DFT results

crystal, symmetry, system, expt., method, remark, result
Sc3In2N5, C2/m, +1% uniaxial strain parallel to [001], -, PBEsol, -, computed band gap 1.10 eV
TaNb3O8, C2/m, at 5 GPa, -, PBEsol, -, d_max from O to its first coordination shell 2.058 angstrom; volume strain εV -1.840 %
NaMoO3, R-3c, started as R3c, -, PBEsol, -, E_f -2.14 eV/atom
TaNbO4, Cmmm, -, -, MACE-MPA-0 (machine-learned potential), -, lowest optical-branch frequency at the BZ center (negative for an imaginary mode) 86.33 cm⁻¹
L12 lanthanum tristannide, Pm-3m, -, "Debye temperature = 205 K (calorimetric, experimental value quoted from Bucher et al.)", PET-OMat-S (machine-learned potential), -, longitudinal sound speed in the polycrystalline material 3.567 km/s; polycrystalline transverse sound velocity 2.033 km/s; Debye temperature from elastic constants 221.7 K
In6GaAlN8, P3m1, -3% uniaxial strain parallel to [0001], -, PBE+D4, -, harmonic mean of the directional hole effective masses 0.190 m_e
In2TeSe, P4/mmm, -, -, PBEsol, -, mean atomic volume 25.0 Å3/atom
10H-zinc sulphide, -, -, "a = 3.824, c = 31.2 Å (wurtzite 10H); ZnS (phase not stated): density = 4.1 g/cm³ (Ag-activated, small amount)", PBEsol, -, lattice constant a 3.790 angstrom; c 30.97 angstrom; theoretical density 4.201 g cm⁻³; mean nearest-neighbour (NN) spacing 2.321 angstrom; shortest Zn–X distance (X any atom) 2.320 angstrom
Mg3ZnO4, Pm-3m, -, -, PBE, doubtful: it includes the strain energy of another functional's geometry, ΔE relative to R-3m -4.64 meV/atom
CsSb2Se4, P-1, "+3% biaxial strain in the (001) plane, other dimensions held", -, r2SCAN, -, conduction-band effective mass 0.56 m_e
palladium ditelluride (PdTe2), P-3m1, -, "plasma energy = 4.5 eV (roughly, in the basal plane, at a low temperature, from the optical conductivity's spectral weight, on a single crystal)", PBEsol, doubtful, basal-plane Drude plasma energy ħω_p 5.863 eV
SnHfO3, R-3, +1.5% biaxial strain parallel to (0001), -, r²SCAN+rVV10, -, conduction-band effective mass 0.99 m_e